Calculated properties

## ordered Cd₀.₅Hg₀.₅S (space group P3m1, No. 156), under biaxial strain of -0.75% in the (0001) plane
GLLB-SC results
theoretical E_g: 1.04 eV

## CaF2-type NiSi₂, -2.4% uniaxial deformation along [001]
DFT-PBEsol results
remark: without LO-TO splitting
highest phonon wavenumber at q = 0 (without LO–TO splitting): 359 1/cm

## Sn₂NiPdAg₄ (space group Pm, No. 6)
DFT-PBEsol results
mean atomic volume: 16.6 Å^3/atom

## HfGeN₂ (space group P4/mmm, No. 123)
DFT (LDA) results
mean atomic volume: 11.3 Å^3/atom

## Pd₃Pt₃Fe₂ (space group P4mm, No. 99)
TPSS results
net magnetic moment μ: 1.07 μB/atom

## zinc-blende ZnSe (space group F-43m)
GW (G0W0 from PBE) results
theoretical E_g: 2.40 eV
experiment: band gap = 2.7 eV (p-type)

## ordered Sn₀.₅Ge₀.₅ (space group Pmna, No. 53), under biaxial strain of +0.5% in the (001) plane
PET-OMAD-S (machine-learned potential) results
mean atomic volume: 28.4 Å^3/atom

## ScNbSe2Te2 (space group P-6m2)
DFT (LDA) results
DOS within ~0.2 eV of E_F: 1.001 states/eV per atom

## CuLi₂TlS₂ (space group P-6m2, No. 187)
PET-OMAD-S (machine-learned potential) results
remark: without LO-TO splitting
highest phonon wavenumber at q = 0 (without LO–TO splitting): 327 1/cm

## Au₄V (space group I4/m, No. 87), under biaxial strain of +1.2% in the (110) plane
DFT (LDA) results
DOS within ~0.2 eV of E_F: 0.954 states/eV per atom
spin polarization around the Fermi energy: 74.12 %
largest on-site spin moment: 1.768 μB
strain energy: 2.765 meV atom⁻¹
mean in-plane normal stress in the tension-positive convention: 2.199 GPa
experiment: unstrained Au4V (I4/m): ordered moment = 1 μB (for V, pulsed-field magnetization)

## β-NaS (space group P63/mmc)
PBE+D3(BJ) results
mean atomic volume: 21.1 Å^3/atom
experiment: NaS (R-3m): volume = 26.23 Å³/atom (diffraction)

## CaRb₂H₄ (space group I4/mmm, No. 139), under biaxial strain of -3% in the (110) plane
mBJ results
hole effective mass (harmonic mean over directions): 2.761 m_e

## ordered Sn₀.₅Ge₁.₅Pb (space group I-4m2, No. 119), under biaxial strain of +1.5% in the (001) plane
DFT-PBE results
lattice strain Δd/d_0 of the (001) planes: -1.569 %

## SnSiS2Se2 (space group C2), +1.5% biaxial strain in the (001) plane
DFT-PBEsol results
longest Sn–neighbour distance in the first coordination sphere: 2.550 Å
lattice strain Δd/d_0 of the (001) planes: -1.246 %

## Te-I
PBEsol+D3(BJ) results
mean atomic volume: 30.0 Å^3/atom
experiment: volume = 34.00 Å³/atom (diffraction)

## Ni₅Fe₂ (space group R-3m, No. 166)
MACE-MPA-0 (machine-learned potential) results
remark: without LO-TO splitting
highest phonon wavenumber at q = 0 (without LO–TO splitting): 285 1/cm